DFT results

* Ge$_3$S$_2$Se$_2$Sn in Pm, +1.2% [010] uniaxial strain: rev-vdW-DF2 m$_e$* 0.23 m_e
* Ba$_3$Te$_7$Zr$_2$ in I4/mmm: PBE (remark: doubtful: it includes the strain energy of another functional's geometry) formation energy -1.21 eV atom⁻¹
* CdCeNi$_4$ in F$\bar{4}$3m, under uniaxial strain of +1.5% in the [001] direction, other dimensions fixed: PET-OMat-S (machine-learned potential) strain energy E$_s$ 1.805 meV/atom, stress along the uniaxial loading direction (positive for tension) 2.573 GPa
* Na$_4$SSe in P4/mmm, +2% (001) biaxial strain: PBEsol cell parameter a 4.778 angstrom, unit-cell edge length c 6.557 angstrom, density ρ 2.252 g/cm3, mean nearest-neighbor separation 2.881 angstrom, shortest bond length from Na to its first coordination sphere 2.872 angstrom, distance from sodium to the furthest atom in its first coordination sphere 3.379 angstrom
* MnCoNi2 in Pmmm, +0.5% biaxial strain in the (010) plane: PBEsol magnetic moment 0.00 μB per atom
* AlGaInN$_3$ in P3m1, +1.2% [0001] uniaxial strain: GLLB-SC calculated minimum direct band gap 1.685 eV
* wurtzite ZnTe in P63mc: PBEsol+D3 compression modulus 59 GPa; vs experiment: ZnTe (zincblende, F-43m): bulk modulus 51 GPa
* body-centered cubic silver: SCC-DFTB (tight binding) volume per atom 19.3 Å3/atom; vs experiment: Ag (Fm-3m): volume 17.05 Å³/atom (293 K, diffraction)